DFT results

compound & space group & method & result & measured \\
\hline
Ba2MnV2O8(OH) & P21/m & HSE06 & largest sphere-integrated Mn moment magnitude 3.35 μ_B & - \\
chromium neptunium chloride (CrNpCl$_6$) & C2/m & HSE06 & largest sphere-integrated Np moment magnitude 3.64 μ_B; largest sphere-integrated Cr moment magnitude 2.82 μ_B & - \\
francium europium chromium fluoride (FrEu$_2$Cr$_2$F$_{11}$) & I4/mmm & HSE06 & largest sphere-integrated Eu moment magnitude 6.85 μ_B; largest sphere-integrated Cr moment magnitude 2.42 μ_B & - \\
potassium titanium vanadium fluoride (KTiVF$_6$) & C2/c & HSE06 & largest sphere-integrated V moment magnitude 2.28 μ_B; largest sphere-integrated Ti moment magnitude 0.73 μ_B & - \\
Cu3Mo2O10 & P21/c & HSE06 & largest sphere-integrated Cu moment magnitude 0.49 μ_B & - \\
magnesium zinc cobalt oxide (Mg$_6$ZnCoO$_8$) & P4/mmm & HSE06 & largest sphere-integrated Co moment magnitude 2.60 μ_B & - \\
manganese(II) chromate (MnCrO$_4$) & P2/c & HSE06 & largest sphere-integrated Mn moment magnitude 2.67 μ_B; largest sphere-integrated Cr moment magnitude 1.74 μ_B & - \\
scandium chromium oxide (Sc$_3$CrO$_6$) & R-3 & HSE06 & largest sphere-integrated Cr moment magnitude 2.48 μ_B & - \\
lutetium magnesium iron oxide (Lu$_2$MgFeO$_6$) & P-1 & HSE06 & largest sphere-integrated Fe moment magnitude 3.25 μ_B; largest sphere-integrated O moment magnitude 0.12 μ_B & - \\
Ba2Ni3Fe8Sb2O22 & C2/m & HSE06 & largest sphere-integrated Fe moment magnitude 4.00 μ_B; largest sphere-integrated Ni moment magnitude 1.66 μ_B; largest sphere-integrated O moment magnitude 0.29 μ_B & - \\
pyrochlore Tl$_2$Mn$_2$O$_7$ & - & HSE06 & largest sphere-integrated Mn moment magnitude 2.71 μ_B & ordered moment 2.5 μB (polycrystal, for Mn, 50 K, neutron powder diffraction) \\
MnTi$_2$(PO$_4$)$_3$ & R-3c & HSE06 & largest sphere-integrated Mn moment magnitude 4.37 μ_B; largest sphere-integrated Ti moment magnitude 0.36 μ_B & - \\
C$_5$H$_{10}$Cl$_2$CuN$_4$ & P-1 & HSE06 & largest sphere-integrated Cu moment magnitude 0.68 μ_B; largest sphere-integrated Cl moment magnitude 0.14 μ_B & - \\
Tl2Cu(SO4)2·6H2O & P21/c & HSE06 & largest sphere-integrated Cu moment magnitude 0.80 μ_B & - \\
CsNa2(CO3)2 & C2/m & HSE06 & largest sphere-integrated O moment magnitude 0.11 μ_B & - \\
Li2AgMnBr6 & P1, no. 1 & HSE06 & largest sphere-integrated Mn moment magnitude 4.39 μ_B; largest sphere-integrated Ag moment magnitude 0.23 μ_B & - \\
cesium thallium iron fluoride (Cs$_2$TlFeF$_6$) & Fm-3m & HSE06 & largest sphere-integrated Fe moment magnitude 4.12 μ_B & - \\
Fe(SO4)2 & C2/m & HSE06 & largest sphere-integrated Fe moment magnitude 3.59 μ_B & - \\
titanium vanadium nitride (Ti$_5$VN$_3$) & Cmmm & HSE06 & largest sphere-integrated V moment magnitude 1.09 μ_B; largest sphere-integrated Ti moment magnitude 0.15 μ_B & - \\
mercury nickel osmium oxide (HgNiOsO$_6$) & P312 & HSE06 & largest sphere-integrated Ni moment magnitude 1.64 μ_B & - \\
SrTe$_2$F$_{11}$ & Ibam & HSE06 & largest sphere-integrated F moment magnitude 0.30 μ_B & - \\
copper magnesium oxide (CuMg$_4$O$_5$) & C2/m & HSE06 & largest sphere-integrated Cu moment magnitude 0.72 μ_B & - \\
CuMgGe2O6 & C2/c & HSE06 & largest sphere-integrated Cu moment magnitude 0.79 μ_B & - \\
thallium copper palladium chloride (Tl$_2$CuPdCl$_6$) & I4/mmm & HSE06 & largest sphere-integrated Pd moment magnitude 0.85 μ_B; largest sphere-integrated Cu moment magnitude 0.23 μ_B & - \\